## B2 AlRu (space group #221), (110) facet, 8.5 Å slab
PBEsol results
calculated band gap: 0.00 eV
experiment: bulk AlRu (Pm-3m): band gap = 0 eV (metallic, no gap)

## La₂AuAgSb₄ (space group #115), In on the Ag site, 1/4 substitution
MACE-MPA-0 (machine-learned potential) results
substitution energy: 0.59 eV

## Ge₃SnSi₂N₈ (space group #166)
PET-OMAD-S (machine-learned potential) results
ΔE_f: -0.31 eV atom⁻¹

## zinc blende GaSb, (110) facet, 6.6 Å slab
PBE results
E_vac − E_VBM: 4.59 eV
experiment: ionisation energy = 4.76 eV (single crystal, (110) face, photoelectric threshold)